DFT results

At the optB88-vdW level, zincblende AlSb (uniaxial strain ∥ [111]: +2.25%) shows a volume of 30.5 Å³/atom. Measurements on unstrained AlSb (F-43m) find a volume of 28.86 Å³/atom (diffraction).
At the AM05 level, LaAl$_{2}$Ge$_{2}$ (P$\bar{3}$m1, no. 164) (uniaxial strain ∥ [0001]: +2%) shows a volume of 22.1 Å³/atom. Measurements on unstrained LaAl2Ge2 (P-3m1) find a volume of 22.43 Å³/atom (diffraction).
According to PBEsol, zincblende InP (uniaxial strain ∥ [001]: -1.5%) has a volume of 25.3 Å³/atom. In experiments on unstrained InP (F-43m), the volume is 25.27 Å³/atom (diffraction).
According to PBEsol, YGaN$_{2}$ (P3m1, no. 156) (-2.25% isotropic strain within the (11$\bar{2}$0) plane) has a volume of 14.3 Å³/atom.
At the Stillinger-Weber (force field) level, ordered Cd$_{0.5}$Zn$_{0.5}$S (P$\bar{4}$m2, no. 115) shows a volume of 22.2 Å³/atom.
According to PET-OMAD-S (machine-learned potential), Al$_{3}$BAs$_{4}$ (P$\bar{4}$3m, no. 215) has a volume of 20.4 Å³/atom.
According to TPSS, inverse perovskite La$_{3}$InN has a volume of 26.8 Å³/atom. In the lab, it shows a volume of 26.96 Å³/atom (diffraction).
At the PBEsol+SOC level, Al2AsSb (P-4m2) shows a volume of 26.0 Å³/atom.
According to WC, zincblende BN has a volume of 5.9 Å³/atom. When BN (F-43m) is measured, the volume is 5.91 Å³/atom (diffraction).
At the PBEsol level, AlBNAs (R3m, no. 160) (uniaxial strain ∥ [0001]: -3%) shows a volume of 12.1 Å³/atom.
According to PW91, ScSe (P63/mmc) has a volume of 20.8 Å³/atom. Measurements on ScSe (Fm-3m) find a volume of 20.09 Å³/atom (diffraction).
According to r2SCAN+D3(BJ)-ATM, WSiC$_{2}$ (P3m1, no. 156) has a volume of 11.5 Å³/atom.
According to LDA, OsO2 (P42/mnm) (at 5 GPa) has a volume of 10.0 Å³/atom. Experiment gives OsO2 (P42/mnm) at ambient pressure a volume of 10.75 Å³/atom (diffraction).
At the PBEsol level, CsCl-type CsBr (at 8 gigapascals) shows a volume of 29.6 Å³/atom.
According to r2SCAN, B2NP (P-4m2) has a volume of 8.6 Å³/atom.
At the PW91 level, AlB2 (P6/mmm) shows a volume of 8.7 Å³/atom.
At the PBEsol level, LaCu2 (P6/mmm) (+0.8% uniaxial strain along [0001]) shows a volume of 19.8 Å³/atom. As measured, unstrained LaCu2 (P6/mmm) has a volume of 20.81 Å³/atom (diffraction).
According to PET-MAD-S 1.6 (machine-learned potential), SrMg$_{2}$N$_{2}$ (P$\bar{3}$m1, no. 164) (uniaxial strain ∥ [11$\bar{2}$0]: -1.6%) has a volume of 14.3 Å³/atom.
According to r2SCAN, LuAuGe (P6$_{3}$mc, no. 186) (at 12 gigapascals) has a volume of 18.2 Å³/atom. Experimentally, LuAuGe (P63mc) at ambient pressure has a volume of 19.68 Å³/atom (diffraction).
According to rSCAN, In$_{2}$AlAs$_{3}$ (I$\bar{4}$m2, no. 119) has a volume of 26.4 Å³/atom.
At the LDA level, HfAu2Sn (Fm-3m) shows a volume of 18.9 Å³/atom.
According to PBEsol, GaAlSb2 (R3m) has a volume of 29.0 Å³/atom.
At the PET-MAD-S 1.6 (machine-learned potential) level, Li$_{8}$PtO$_{6}$ (R$\bar{3}$, no. 148) shows a volume of 8.4 Å³/atom.
At the PET-OMAD-S (machine-learned potential) level, MgGeO$_{3}$ ilmenite shows a volume of 9.8 Å³/atom. In experiments on MgGeO3 (R-3), the volume is 9.67 Å³/atom (diffraction).
At the r2SCAN level, anhydrite (CaSO$_{4}$) (Cmcm, no. 63) shows a volume of 12.7 Å³/atom. As measured, it has a volume of 12.72 Å³/atom (diffraction).
According to Tersoff (force field), hexagonal-diamond Ge (P63/mmc) has a volume of 22.6 Å³/atom. In the lab, Ge (Fd-3m) shows a volume of 22.63 Å³/atom (298 K, diffraction).
At the SevenNet-0 (machine-learned potential) level, AlB2-type LuB2 (P6/mmm) shows a volume of 11.3 Å³/atom. As measured, it has a volume of 11.26 Å³/atom (diffraction).
At the PBE level, ZrTe (P-6m2) shows a volume of 24.1 Å³/atom. In the lab, it shows a volume of 23.68 Å³/atom (diffraction).
According to r2SCAN+D4, antifluorite Na$_{2}$S (Fm$\bar{3}$m, no. 225) (-1% isotropic strain within the (001) plane) has a volume of 22.3 Å³/atom. Measurements on unstrained Na2S (Fm-3m) find a volume of 23.39 Å³/atom (diffraction).
At the PET-OMat-S (machine-learned potential) level, CsCl-type LiAg (+1% isotropic strain within the (110) plane) shows a volume of 16.3 Å³/atom. Experimentally, unstrained LiAg (Pm-3m) has a volume of 15.90 Å³/atom (diffraction).
At the r2SCAN level, Au$_{2}$PdSn (P$\bar{6}$m2, no. 187) shows a volume of 20.7 Å³/atom.
At the PET-OMat-S (machine-learned potential) level, zincblende AlP (F$\bar{4}$3m, no. 216) (uniaxial strain ∥ [001]: +1.6%) shows a volume of 21.0 Å³/atom.